{"formula": "K2Cr2B2O7", "sg": "P1", "xc": "r2SCAN meta-GGA", "net moment [μB per atom]": 0.46}
{"formula": "Mn5SeTe4", "sg": "I-4m2", "case": "AFM, alternating (100) planes", "xc": "HSE06 hybrid DFT", "net moment [μB per atom]": 0.00}
{"formula": "Fe3Rh", "sg": "Fm-3m", "xc": "v2-sregTM", "net moment [μB per atom]": 2.31, "experimental value": "Fe0.75Rh0.25 (alloy): saturation moment per atom = 2.39 μB (0 K)"}
{"formula": "Sc3CrN", "sg": "Pm-3m", "xc": "HSE06 hybrid DFT", "remark": "not the ground state", "net moment [μB per atom]": 1.15}
{"formula": "Sr2CuFeO3S", "sg": "P4/nmm", "xc": "MGGAC", "net moment [μB per atom]": 0.61}
{"formula": "L10 FePt", "xc": "PBEsol+SOC", "net moment [μB per atom]": 1.58, "experimental value": "net moment = 1.7 μB/atom"}
{"formula": "UIrGa5", "sg": "P4/mmm", "xc": "DFT-LDA", "net moment [μB per atom]": 0.00}
{"formula": "CrRuFe2", "sg": "P4/mmm", "xc": "revTPSS", "remark": "doubtful", "net moment [μB per atom]": 0.47}
{"formula": "CoPd2PtNi4", "sg": "P4/mmm", "xc": "DFT-LDA", "net moment [μB per atom]": 0.67}
{"formula": "hexagonal Gd2O3", "sg": "P-3m1", "case": "+3.6% shear strain between [11-20] and [1-100]", "xc": "r2SCAN meta-GGA", "net moment [μB per atom]": 2.80}
{"formula": "Ag2MnCl4", "sg": "I-4", "xc": "PBEsol+SOC", "net moment [μB per atom]": 0.71}
{"formula": "FeRuAg2O8", "sg": "I-4", "xc": "r2SCAN meta-GGA", "net moment [μB per atom]": 0.15}
{"formula": "CrRh4NiAl2", "sg": "P4/mmm", "xc": "GGA-PBEsol", "net moment [μB per atom]": 0.44}
{"formula": "Ru4IrCoSi2", "sg": "P-4m2", "xc": "r2SCAN meta-GGA", "net moment [μB per atom]": 0.59}
{"formula": "CoGa2SSe3", "sg": "P1", "xc": "PBE0", "remark": "not the ground state", "net moment [μB per atom]": 0.43}
{"formula": "MnAl2TiO6", "sg": "R3", "case": "(0001) plane strained biaxially by +1%", "xc": "HLE17", "remark": "not the ground state", "net moment [μB per atom]": 0.50}
{"formula": "MnTe", "sg": "P6_3/mmc", "case": "(0001) plane strained biaxially by +2%", "xc": "GGA-PBEsol", "net moment [μB per atom]": 0.00}
{"formula": "VSnS3Se", "sg": "Ima2", "case": "-1% biaxial strain in the (001) plane", "xc": "GGA-PBEsol", "net moment [μB per atom]": 0.15}
{"formula": "MnSb4Se7", "sg": "C2/m", "case": "120° spiral spin structure", "xc": "r2SCAN meta-GGA", "net moment [μB per atom]": 0.00}
{"formula": "IrRh2Fe3Co2", "sg": "Fmmm", "xc": "r2SCAN meta-GGA", "net moment [μB per atom]": 1.77}
{"formula": "Na2MnF4", "sg": "Fmmm", "xc": "PBEsol+U", "net moment [μB per atom]": 0.00}
{"formula": "CsK2RhO2", "sg": "I4/mmm", "case": "(001) plane strained biaxially by +2%", "xc": "GGA-PBEsol", "net moment [μB per atom]": 0.33}
{"formula": "RuCo4Si5", "sg": "Cmmm", "xc": "vdW-DF2", "net moment [μB per atom]": 0.20}
{"formula": "MnPd8", "sg": "I4/mmm", "xc": "HSE12", "net moment [μB per atom]": 0.81}